Calculated properties

PBE predicts that BaSrHfTiO6 [F-43m, no. 216] has a calculated smallest direct gap of 2.544 eV.
PET-OMat-S (machine-learned potential) gives Sn2Cd2Se3Te [Pmmm] an average volume per atom of 27.1 Å^3/atom.
PBE predicts that LaLuO3 (lanthanum lutetium oxide) [P-3m1, no. 164] has an a of 3.773 Å, a lattice constant c of 11.83 Å, a crystallographic density Dx of 8.238 g/cc and an average nearest-neighbor distance ⟨dNN⟩ of 2.325 Å.
PBEsol gives zinc-blende barium sulphide an E − E_rocksalt of 280.4 meV/atom.
PBEsol predicts that Zr3VO8 [Pm-3m, no. 221] has an average volume per atom of 10.3 Å^3/atom.
PBE+D3(BJ) gives In4Se3S [P3m1, no. 156] (-2.4% biaxial strain in the (0001) plane) a calculated band-gap energy of 0.80 eV.
r2SCAN predicts that AgCuAl2 [Cm, no. 8] (+1.6% uniaxial strain along [001], other dimensions held) has an average DOS within approximately ±0.2 eV of the Fermi level of 0.310 states/eV per atom and a mean magnitude of the group velocity on the Fermi surface of 10.27 10⁵ m/s.
PBE predicts that InAs (indium(III) arsenide) has a bulk modulus K of 48 GPa. When it is measured, the bulk modulus is 58 GPa (300 K).
LDA predicts that TeBr2 (tellurium dibromide) [P4_2/mnm, no. 136] has a calculated band-gap energy of 0.57 eV.
SevenNet-l3i5 (machine-learned potential) predicts that NiZn [R-3m, no. 166] has an average volume per atom of 12.3 Å^3/atom. As measured, NiZn (Pm-3m) has a volume of 12.30 Å³/atom (diffraction).
PBEsol gives rhombohedral silver bismuth selenide [R-3m, no. 166] (-2.4% biaxial strain in the (11-20) plane) an average volume per atom of 23.9 Å^3/atom. In the lab, unstrained AgBiSe2 (R-3m) shows a volume of 24.77 Å³/atom (diffraction).
PBE+D3(BJ) predicts that WReSe4 [P-6m2, no. 187] has an average DOS within approximately ±0.2 eV of the Fermi level of 0.549 states/eV per atom and a degree of spin polarisation around EF of 10.97 %.
LDA predicts that GaAlAsSb [P3m1, no. 156] (+1.6% biaxial strain in the (0001) plane, other dimensions held) has an E_strain of 6.249 meV/atom and a half-trace of the in-plane stress tensor (compression negative) of 2.412 GPa.
LDA gives La2O3 (lanthana) [P-3m1, no. 164] (-1.2% biaxial strain in the (10-10) plane) an E_strain of 2.200 meV/atom and a half-trace of the in-plane stress tensor (compression negative) of -1.762 GPa.
PBE+D3(BJ) gives VW2MoS8 [P3m1, no. 156] (at 0.5 GPa) an a of 3.145 Å, a lattice constant c of 23.77 Å, a crystallographic density Dx of 6.289 g/cc, an average nearest-neighbor distance ⟨dNN⟩ of 2.386 Å, a minimum first-shell distance around S of 2.341 Å and a longest S–X distance (X = first-shell neighbor) of 2.405 Å.
PET-OMAD-S+D3(BJ) (machine-learned potential) gives AuAlCl2Br2 [Cm, no. 8] a heat of formation of -0.89 eV atom⁻¹.
PBEsol gives HgZn2In [F-43m] a crystallographic density Dx of 9.334 g/cc, an average nearest-neighbor distance ⟨dNN⟩ of 2.954 Å, an a of 6.822 Å and an average nearest-neighbor distance at the 8-coordinate In site of 2.954 Å.
LDA gives Mg2ZnO3 [P6_3mc, no. 186] a calculated band-gap energy of 2.13 eV.
LDA gives HfSi5N8 [Pm] a hole effective mass (harmonic mean over directions) of 1.169 m_0.
LDA predicts that Ti5RuAlC3 [R3m] (+1% uniaxial strain along [0001]) has an a of 2.989 Å, a lattice constant c of 47.16 Å, a crystallographic density Dx of 5.508 g/cc, an average nearest-neighbor distance ⟨dNN⟩ of 2.210 Å, a minimum first-shell distance around Al of 2.856 Å and a longest Al–X distance (X = first-shell neighbor) of 2.989 Å.
SevenNet-l3i5 (machine-learned potential) predicts that Ti3WCo8 [R3m, no. 160] has a softest optical mode frequency at q = 0 (negative if unstable) of 29.99 cm⁻¹.
PBE gives perovskite-type Mn4C [Pm-3m] (remark: doubtful) an average volume per atom of 10.7 Å^3/atom.
HSE06 gives CdZnS2 [P3m1] (-2.4% biaxial strain in the (0001) plane) a calculated band-gap energy of 2.38 eV.
HSE06 gives wittichenite (Cu3BiS3) (-3.6% biaxial strain in the (100) plane) a calculated band-gap energy of 1.24 eV. Experimentally, unstrained Cu3BiS3 (P212121) has an optical gap of 1.2 eV (direct forbidden Tauc fit, optical absorption).
WC predicts that NiCu2Ag [P4/mmm, no. 123] (remark: doubtful) has an average DOS within approximately ±0.2 eV of the Fermi level of 0.528 states/eV per atom and a mean magnitude of the group velocity on the Fermi surface of 4.935 10⁵ m/s.
PBE predicts that Pb2Al [I4/mmm, no. 139] has an average volume per atom of 27.4 Å^3/atom.
PBEsol gives MnFe4Ni5 [P2/m] an a of 6.067 Å, a length of lattice vector b of 2.457 Å, a lattice constant c of 7.505 Å, a crystallographic density Dx of 8.854 g/cc, an average nearest-neighbor distance ⟨dNN⟩ of 2.455 Å and a lattice angle β of the conventional cell of 106.6 °.
HSE06+D3(BJ) gives a sheet of CdGeCl6 a calculated band-gap energy of 3.92 eV.
PBE predicts that Al3N2As [P3m1, no. 156] (remark: doubtful) has a Drude plasma frequency for light polarized along c of 3.447 eV and a c-axis resistivity scaling figure of merit (ρ0λ) of 27.25 10⁻¹⁶ Ω m².
PBE+D3(BJ) gives CdSnN2 (cadmium tin nitride) [P3m1, no. 156] (at 3 GPa) an average volume per atom of 15.4 Å^3/atom.
PET-MAD-S 1.6 (machine-learned potential) predicts that Hg2Sb2Te5 [P3m1, no. 156] (P3m1 order with 43% unlike pairs) has an energy measured from that of the P-3m1 ordering with an unlike-pair fraction of 29% of 19.47 meV/atom.
r2SCAN gives Zn2SeTe [P3m1, no. 156] an average volume per atom of 25.6 Å^3/atom.